Simulation summary

Crystal & Symmetry & Functional & Remark & Computed band gap [eV] & lab value \\
\hline
orthorhombic GdAsO & Imm2, orthorhombic & hybrid DFT (HSE06) & - & 0.00 & - \\
zinc-blende AlAs & F-43m & HSEsol & - & 1.99 & band gap = 2.15 eV (zincblende, 300 K, indirect, excitonic gap, photoluminescence) \\
trigonal KAlSnSb$_2$ & P3m1, trigonal & hybrid DFT (HSE06) & - & 1.07 & - \\
rhombohedral ordered Cu$_{10}$Ge$_{1.5}$Si$_{1.5}$ & R3m, rhombohedral & DFT (r2SCAN) & - & 0.00 & - \\
orthorhombic Li$_2$CuVSe$_2$S$_2$ & Pmm2, orthorhombic & hybrid DFT (HSE06) & - & 2.17 & - \\
rhombohedral WMo$_6$ & R-3m, rhombohedral & r²SCAN+D4 & - & 0.00 & - \\
rhombohedral K$_3$Sn(B$_{12}$Br$_{12}$)Br$_3$ & R3, rhombohedral & DFT (r2SCAN) & - & 2.77 & - \\
alpha-beryllium chloride & - & HSE06+D3 & - & 7.88 & - \\
orthorhombic ZnGa$_2$GeN$_4$ & Pmn2$_1$, orthorhombic & DD-RSH-CAM with spin-orbit coupling & - & 3.70 & ZnGa2GeN4 (alloy, P63mc): band gap = 3.02 eV \\
BiTe4 & R-3m & rev-vdW-DF2 & - & 0.00 & - \\
YCdScO4 & Pnma & DFT (r2SCAN) & - & 3.71 & - \\
triclinic magnesium pyroborate & P-1, triclinic & DD-r²SCANH & - & 9.51 & - \\
triclinic Li$_{18}$ZnNi$_3$Mn$_4$(CO$_3$)$_8$F$_{18}$ & P-1, triclinic & hybrid DFT (HSE06) & - & 4.46 & - \\
trigonal Hg2TaNbH2S4 & P3m1, #156 & r²SCAN+rVV10 & - & 0.63 & - \\
tetragonal Cs$_4$Mg$_3$Br$_4$Cl$_6$ & I4/mmm, tetragonal & hybrid DFT (HSE06) & - & 4.98 & - \\
orthorhombic Ba$_9$AgCd$_4$Sb$_9$ & Pmc2$_1$, orthorhombic & hybrid DFT (HSE06) & - & 0.50 & - \\
rhombohedral TbNiAl$_4$Ge$_2$ & R-3m, rhombohedral & DFT (r2SCAN) & 4f levels left out & 0.00 & - \\
orthorhombic CuGe$_3$N$_4$ & Aea2, orthorhombic & hybrid DFT (HSE06) & - & 1.69 & - \\
trigonal ordered Mg$_{0.5}$Zn$_{0.5}$O & P3m1, trigonal & r²SCANh & - & 2.85 & Mg0.5Zn0.5O (alloy): band gap = 4.5 eV (film) \\
trigonal PbCu$_2$SiSe$_4$ & P3$_1$21, trigonal & r²SCANh & - & 1.78 & - \\
β-lutetium borate & - & PBE0 & - & 7.65 & - \\
monoclinic Cd$_2$Sn$_2$Sb$_3$P & C2, monoclinic & r²SCAN+rVV10 & - & 0.08 & - \\
Zn2GeSiAs4 & I-42m & HSE06+D3 & - & 0.54 & - \\
MoO3 & C2 & rev-vdW-DF2 & - & 1.90 & MoO3 (Pnma): optical gap = 3.05 eV (approximate) \\
trigonal SiB$_2$O$_5$ & P3$_1$21, trigonal & hybrid DFT (HSE06) & - & 8.61 & - \\
tetragonal BaAc$_2$ZnTe$_5$ & I4/mcm, tetragonal & hybrid DFT (HSE06) & - & 1.24 & - \\
orthorhombic zinc tin phosphide & Pmc2$_1$, orthorhombic & hybrid DFT (HSE06) & - & 1.42 & ZnSnP2 (I-42d): band gap = 1.66 eV (298 K, direct) \\
orthorhombic BNH & Cmcm, orthorhombic & r²SCAN+rVV10 & - & 4.37 & - \\
orthorhombic InP$_8$N$_{14}$ & Imm2, orthorhombic & hybrid DFT (HSE06) & - & 4.37 & - \\
monoclinic Na$_2$GeS$_3$ & P2$_1$/c, monoclinic & G0W0 with spin-orbit coupling & - & 4.46 & - \\
monoclinic ordered GeTe$_{0.75}$S$_{0.25}$ & C2/m, monoclinic & hybrid DFT (HSE06) & - & 0.00 & - \\
orthorhombic SrCaZnP$_2$ & Cmc2$_1$, orthorhombic & DD-r²SCANH with spin-orbit coupling & - & 1.17 & - \\